First-principles data

According to r²SCAN, the barium palladium germanide BaPd₂Ge (Pnma) has a K_0 of 77 GPa.
At the r²SCAN level, Ni₆Cd₂CN (P4/mmm) shows a K_0 of 203 GPa.
At the GGA-PBEsol level, the tantalum rhodium hydride Ta₂RhH₂ (I4/mmm) shows a K_0 of 242 GPa.
At the r²SCAN level, the cobalt germanide Co₃Ge₂ (R3̄m) shows a K_0 of 153 GPa.
According to r²SCAN, intermetallic Ta₆Fe₇ (R3̄m) has a K_0 of 194 GPa.
In the lab, CaTiO3 (Pnma) shows a bulk modulus of 170.9 GPa (orthorhombic perovskite, single crystal, single-crystal XRD equation of state). According to r2SCAN+U+rVV10, orthorhombic calcium titanate has a K_0 of 194 GPa.
At the r²SCAN level, the potassium dysprosium sulfide KDyS₂ (P6₃/mmc) shows a K_0 of 47 GPa.
According to r2SCAN+rVV10, Ag5Ga2 (C2/c) has a K_0 of 104 GPa.